Zr2TiC3 (P-3m1) / r²SCAN / theoretical band gap 0.00 eV
BaGa2Sb2O7 (R32, #155), gap: HSE06, wavelength: 589, thickness: 500 / r²SCAN / theoretical Kane energy of the transition across the least direct gap 2.33 eV
trigonal BaSi2 (P-3m1, #164), (11-22) face / r²SCAN / work function 2.97 eV
Sr2CuAs2O8 (C2/m, #12), temperature: 300 / Boltzmann equation in the hybrid HSE06 / mean width of the phonons, as a share of their frequency, at 300 K by the Boltzmann equation in HSE06 2.20 % / share of the lattice thermal conductivity that is tunnelling between modes at 300 K by the Boltzmann equation in HSE06 6.00 %
Ni5Ge3 (C2/c), element: Ge / PBEsol, harmonic / lowest optical phonon at Γ (negative if imaginary) by PBEsol 29 cm⁻¹ / highest phonon at Γ without the LO shift by PBEsol 317 cm⁻¹ / lowest phonon among the waves that double the cell (negative if imaginary) by PBEsol 53 cm⁻¹ / most imaginary phonon (negative, or 0 if there is none) by PBEsol 0 cm⁻¹ / top of the phonon spectrum by PBEsol 325 cm⁻¹ / mean phonon frequency by PBEsol 182 cm⁻¹
MgGa2SiN4 (I-42m, #121) / r2SCAN with independent particles and G0W0's gap / Abbe number 39.0 / spread of the onset of absorption between polarisations 0.04 eV / electronic permittivity by independent particles 4.30 / limiting solar efficiency of a film 500 nm thick 0.0 % / absorption coefficient at 589 nm 0.00 per μm
half-Heusler ScAuSn (F-43m) / r2SCAN+rVV10 / magnetic moment 0.00 μB per atom
Ag2In2TeSe3 (C2, #5) / r2SCAN+rVV10 / shear modulus 13 GPa / Young's modulus 35 GPa
two-layer pseudowollastonite (CaSiO3) (C2/c) / r2SCAN0 / volume 13.1 Å³ per atom; vs observed: volume 13.27 Å³/atom (diffraction)
La2Zr2O5Se2 (I4/mmm, #139) / r²SCAN / electronic permittivity by r2SCAN 5.37
rutile PdO2, (110) face / r²SCAN / surface energy 0.96 J/m²
BaLaCuTe3 (Cmcm) / r²SCAN / theoretical band gap 1.06 eV
Hf3AlC2 MAX phase / the Boltzmann equation for a metal (on r2SCAN's electron-phonon coupling, with PBEsol's spin-orbit correction) / mean free path of electrons at 300 K in r2SCAN, with any correction for spin-orbit coupling 11.6 nm / phonon-limited resistivity at 300 K in r2SCAN, with any correction for spin-orbit coupling 21.60 μΩ cm / resistivity at 300 K of a square wire 8 nm wide in r2SCAN, with any correction for spin-orbit coupling 29.2 μΩ cm / Drude lifetime of the electrons at 300 K 17.89 fs / ratio of the highest to the lowest resistivity by direction in r2SCAN, with any correction for spin-orbit coupling 5.73 / phonon-limited resistivity at 300 K along the best direction in r2SCAN, with any correction for spin-orbit coupling 15.65 μΩ cm
CaLaFeMoO6 (Pc, #7) / HSE06, on the structure from r2SCAN+U / electronic permittivity 6.64
HfMoTc (Cmcm, #63) / r2SCAN+rVV10 / ratio of the second-greatest to the greatest of the three principal plasma energies 0.95 / share of sunlight that a flat surface absorbs 36 % / transmittance of daylight through a film 10 nm thick 14 % / plasmonic quality −ε1/ε2 at 633 nm 0.04 / reflectance at 633 nm 63 % / contrast of the reflectance between polarisations at 633 nm 2 points
Co2Ni (Pnma, #62) / r²SCAN / formation energy 0.00 eV per atom
CuTaO3 (C2/m, #12) / HSE06 (remark: without LO-TO splitting) / highest zone-center phonon 948 cm⁻¹
WO(PO4) (Pna21) / derived from Berry phases for the Born charges (r2SCAN+U) / largest principal Born charge of W 7.10 e
La2GaN3 (C2/c) / r²SCAN / density 6.92 g/cm³ / energy above competing phases -26 meV/atom / cohesive energy 5.44 eV/atom; vs observed: La2GaN3 (phase not stated): density 6.97 g/cm³ (167 K, calculated from X-ray cell)
Mg2RuSi2 (C2/m) / r²SCAN / resistivity at 300 K of a square wire 8 nm wide in r2SCAN, with any correction for spin-orbit coupling 38.3 μΩ cm / Drude lifetime of the electrons at 300 K in r2SCAN, with any correction for spin-orbit coupling 12.0 fs / phonon-limited resistivity at 77 K by Ziman's formula in r2SCAN, with any correction for spin-orbit coupling 3.63 μΩ cm / plasma energy in r2SCAN, with any correction for spin-orbit coupling 3.64 eV / rise of the phonon-limited resistivity with temperature at 300 K 0.389 % per K / ratio of the highest to the lowest resistivity by direction in r2SCAN, with any correction for spin-orbit coupling 1.76
In2SnBi2 (C2/m, #12) / r2SCAN+rVV10 / magnetic moment 0.00 μB per atom
Li2VF4 (Imma, #74) / r2SCAN+U / formation energy -3.08 eV per atom
Th3Ge2 (P4/mbm, #127) / r2SCAN+rVV10 / theoretical band gap 0.00 eV
Ba3Ir (P63/mcm, #193), (10-10) face / r²SCAN / work function 2.33 eV